Computed values

With MACE-MPA-0 (machine-learned potential), we obtain for SnTiSr₂O₆ (space group P4/mmm, no. 123) a frequency of the lowest Γ-point optical mode (negative values denote imaginary frequencies) of -212.1 cm⁻¹. With PBE, we obtain for Pb₂Pd (space group I4/mcm, no. 140) (ε_biax = +1% in the (001) plane) a mean atomic volume of 24.9 Å³ per atom. Experiment gives unstrained Pb2Pd (I4/mcm) a volume of 22.95 Å³/atom (diffraction). Calculations on GeSi₃ (space group P3m1, no. 156) with PBE yield a direction-averaged hole mass mh (harmonic mean) of 0.203 m_e. With PW91, we obtain for CdHF (space group F4̄3m, no. 216) a calculated bandgap energy of 2.23 eV.